First-principles data

compound & space group & system & theory & remark & result & expt. \\
\hline
LuO$_{3}$P & R-3c, #167 & - & r2SCAN & - & ρ 6.535 g/cc; avg. NN distance r$_{NN}$ 1.803 Å; cell parameter a 5.465 Å; unit-cell parameter c 14.97 Å; mean P-site bond distance (CN = 3) 1.688 Å & - \\
CuAu-I ordered InGaAs2 & P-4m2 & - & LDA & - & calculated E$_{g}$ 0.00 eV & Ga0.5In0.5As (alloy): band gap 0.8 eV (polycrystal, 100 K, direct, n = 5e16 to 2.5e18 cm-3, photoconductivity) \\
table salt & - & - & PBEsol & - & calculated E$_{g}$ 4.99 eV & band gap 8.5 eV (rock-salt, approximate) \\
AlN$_{2}$Y & P3m1, #156 & (0001) biaxial strain, ε$_{∥}$ = +2%, ε$_{⊥}$ = 0 & PET-OMat-S (machine-learned potential) & - & strain energy per atom 9.916 meV/atom; direction-averaged in-plane stress σ$_{ip}$ (positive for tension) 5.225 GPa & - \\
L21 AlNbNi$_{2}$ & - & - & PBEsol & - & c$_{44}$ 88.01 GPa; VRH Poisson's ratio 0.369; longitudinal wave speed c$_{L}$ in a polycrystal 6.023 km/s; polycrystalline shear wave velocity 2.740 km/s; Debye temperature (elastic) 391.1 K & Debye temperature 300 K (calorimetric, low-temperature specific heat) \\
GaAlSb2 & P-4m2 & - & LDA & - & hole conductivity effective mass (directional harmonic mean) 0.079 m_e & - \\
hexagonal cadmium(II) selenide & - & - & PBE0 & - & calculated E$_{g}$ 2.05 eV & band gap 1.7 eV (bulk) \\
CuTi & P4/mmm, #123 & lattice fixed to that of MoCu & PBE & - & magnetic moment 0.00 μ_B/atom & - \\
cubic SbTi$_{3}$ & - & - & PET-OMAD-S (machine-learned potential) & - & atomic volume 17.1 Å³/atom & volume 17.76 Å³/atom (diffraction) \\
Al$_{2}$GaN$_{3}$ & I4/mmm, #139 & - & GLLB-SC & - & electron effective mass 0.58 m_e & - \\
AlGaN$_{2}$ & P3m1, #156 & (11-20)-plane biaxial strain: +1% & PBEsol+D3 & - & hole conductivity effective mass (directional harmonic mean) 0.560 m_e & - \\
lithium borocarbide & P6$_{3}$/mmc, #194 & +0.5% [1-100] uniaxial strain & CHGNet 0.3.0 (machine-learned potential) & - & strain energy per atom 0.228 meV/atom; uniaxial stress (tension positive) 1.827 GPa & - \\
TiTc & Pm-3m & - & r2SCAN & - & atomic volume 14.8 Å³/atom & volume 15.04 Å³/atom (diffraction) \\
gallium(III) phosphide & - & (001)-plane biaxial strain: -0.75% & PBE & - & atomic volume 20.8 Å³/atom & unstrained GaP (F-43m): volume 20.24 Å³/atom (diffraction) \\
wurtzite GaN & P63mc & -1% uniaxial strain along [0001] & PBEsol & - & Debye temperature (elastic) 614.9 K & unstrained GaN (wurtzite, P63mc): Debye temperature 600 K \\
TaNbN2 & P-6m2 & - & PET-OMat-S (machine-learned potential) & - & enthalpy of formation -1.17 eV/atom & - \\
Cu$_{3}$Pt$_{2}$ & P-3m1, #164 & - & PET-OMAD-S (machine-learned potential) & without LO-TO splitting & top zone-centre optical mode 259 cm-1 & - \\
hcp osmium & - & - & r2SCAN & - & DOS within ~0.2 eV of E$_{F}$ 0.553 states/eV per atom; average v$_{F}$ 8.214 10⁵ m/s & - \\
AlCu$_{3}$Ga$_{2}$O$_{6}$ & C2/m, #12 & - & r2SCANh & doubtful: it includes the strain energy of another functional's geometry & ΔE$_{mix}$ vs. R-3m CuGaO$_{2}$ and R-3m CuAlO$_{2}$ 5.191 meV/atom & - \\
Al$_{6}$NP$_{5}$ & P31m, #157 & - & PBEsol & - & atomic volume 18.3 Å³/atom & - \\
boron nitride & P-6m2, #187 & - & rev-vdW-DF2 & - & cell parameter a 2.512 Å; unit-cell parameter c 6.522 Å; ρ 2.312 g/cc; avg. NN distance r$_{NN}$ 1.450 Å & a = 2.504, c = 6.661 Å (α, hexagonal); BN (zincblende, F-43m): density 3.45 g/cm³ (298 K) \\
AuAg2Ga & P-6m2 & - & PBEsol & doubtful & DOS within ~0.2 eV of E$_{F}$ 0.311 states/eV per atom; average v$_{F}$ 8.309 10⁵ m/s & - \\
CHf$_{4}$N$_{3}$ & Pm-3m, #221 & - & PET-OMAD-S (machine-learned potential) & - & Voigt–Reuss–Hill shear modulus 170.1 GPa; Young's modulus E in the Hill approximation 419.0 GPa; ω$_{max}$(Γ) of the simulation cell 586.7 cm-1; ΔE$_{mix}$ vs. Fm-3m HfC and Fm-3m HfN -51.66 meV/atom; VRH Poisson's ratio 0.232; longitudinal wave speed c$_{L}$ in a polycrystal 5.945 km/s & - \\
epsilon-FeSi & P213 & at 4 GPa & MS2 & - & calculated direct band gap 0.619 eV & FeSi (cubic FeSi (B20), P213) at ambient pressure: smallest direct gap 0.07 eV (single crystal, 7 K, spectroscopic ellipsometry) \\